Calculated properties

- BaGa$_2$B$_2$O$_7$ [Cmcm, orthorhombic], ε$_{biax}$ = -1.5% in the (001) plane: hybrid DFT (HSE06) unit-cell edge length a 11.62 Å, unit cell dimension b 8.570 Å, c-axis length 5.905 Å, density ρ 4.638 g cm⁻³, avg. NN distance r$_{NN}$ 1.629 Å, shortest Ba–neighbor distance in the first coordination shell 2.689 Å; vs experiment: BaGa2B2O7 (Cmcm): a = 11.743, b = 8.708, c = 5.804 Å (X-ray powder diffraction, on the paper's own axes)
- C$_5$H$_3$I$_2$N [Fmm2, orthorhombic]: r2SCAN+D3(BJ) unit-cell edge length a 6.726 Å, unit cell dimension b 17.11 Å, c-axis length 6.164 Å, density ρ 3.099 g cm⁻³, avg. NN distance r$_{NN}$ 1.335 Å; vs experiment: a = 6.804, b = 17.011, c = 6.196 Å (148 K, diffraction, on the paper's own axes)